Simulation summary

[PBEsol] NiAs-type CoS: volume = 12 Å³ per atom [experiment: volume = 12.66 Å³/atom (diffraction)]
[PBEsol] orthorhombic Y2Zr2Ir4AlGa (space group C222, no. 21): volume = 19 Å³ per atom